First-principles data

With DFT-r2SCAN, we obtain for IrCoNi2Si4 (iridium cobalt nickel silicide) in Pm, No. 6 (+3% (001) biaxial strain) a computed band gap of 0.00 eV. Calculations on MoSSe in P-3m1, No. 164 with DFT-HSE06 yield a computed band gap of 1.07 eV. Measurements on MoSSe (P3m1) find an optical gap of 1.78 eV (film, 1 layer, 0 K, photoluminescence of the neutral exciton). With PBEsol+D3, we obtain for In2GaSb3 (indium gallium antimonide) in P3m1, No. 156 a computed band gap of 0.00 eV. With r2SCAN+D4, we obtain for intermetallic AuAg3 in P63/mmc, No. 194 a computed band gap of 0.00 eV. Calculations on FeNiB in Fmmm with SCAN yield a computed band gap of 0.00 eV. With GW (G₀W₀@PBE), we obtain for Sn2Ge2Se3Te in Pm, No. 6 (shear strain of +2.25% between the [010] and [001] directions) a computed band gap of 0.81 eV. With DFT-HSE06, we obtain for AgInCl4 (silver indium chloride) in C2/m, No. 12 a computed band gap of 3.25 eV. Calculations on MoVSSe3 in P3m1, No. 156 (+2% (0001) biaxial strain) with r2SCAN+rVV10 yield a computed band gap of 0.00 eV. With PBE+D3(BJ), we obtain for CuInSSe in P3m1, No. 156 a computed band gap of 0.00 eV. Experimentally, CuInSSe (alloy, I-42d) has a band gap of 1.2 eV. Calculations on SnReS4 (tin rhenium sulfide) in P2/m, No. 10 (under an applied pressure of 2 GPa) with rev-vdW-DF2 yield a computed band gap of 0.00 eV. Calculations on intermetallic Nb6PtPd in P4/mmm, No. 123 (cell parameters taken from W6PtPd) with DFT-r2SCAN yield a computed band gap of 0.00 eV. With DFT-HSE06, we obtain for ScInO3 in R3c (at 12 GPa) a computed band gap of 4.81 eV. Calculations on a 2D sheet of CuAlI4 (copper aluminum iodide) (strained -0.5% along both in-plane axes) with PBE+D3(BJ) yield a computed band gap of 0.46 eV. Calculations on delafossite YCuO2 in R-3m with PBE0 yield a computed band gap of 4.70 eV. In the lab, YCuO2 (phase not stated) shows an optical gap of 3.5 eV. Calculations on Y2C2N4O in C2/c, No. 15 (-0.5% (001) biaxial strain) with DFT-PBE yield a computed band gap of 3.47 eV. Calculations on BiSbSeTe2 in C2/m (+3% biaxial strain in the (100) plane) with DFT-HSE06 (remark: doubtful: the step to a band edge, which was taken from another method's bands, may not hold here) yield a computed band gap of 0.00 eV. With WC, we obtain for wurtzite gallium(III) nitride (+2% [1-100] uniaxial strain) a computed band gap of 1.69 eV. Experimentally, unstrained GaN (2H, P63mc) has a band gap of 3.39 eV (300 K). Calculations on Sn3S4Se2 in P-3m1, No. 164 with revPBE+D3 yield a computed band gap of 0.89 eV. With DFT-r2SCAN, we obtain for titanium orthosilicate (TiSiO4) in Cmmm, No. 65 (+1% (001) biaxial strain) a computed band gap of 1.50 eV. With DFT (LDA), we obtain for lanthanum scandate (LaScO3) in P3m1, No. 156 (cell parameters taken from LaYO3) a computed band gap of 3.20 eV. In the lab, unstrained LaScO3 (Pnma) shows a band gap of 6.0 eV (onset of optical conductivity). With vdW-DF-C09, we obtain for ordered NiGe0.5Si0.5 in Pmn21, No. 31 (+2% (010) biaxial strain) a computed band gap of 0.00 eV. With DFT-HSE06, we obtain for yttrium platinum antimonide (YPtSb) in F-43m, No. 216 a computed band gap of 0.92 eV. When it is measured, the band gap is 0.16 eV (high-temperature resistivity). Calculations on ordered ZnS0.8Se0.2 in Cm, No. 8 with WC yield a computed band gap of 1.95 eV. Calculations on InGaAlSb3 (indium gallium aluminum antimonide) in Imm2, No. 44 with HSE06@PBE yield a computed band gap of 0.88 eV.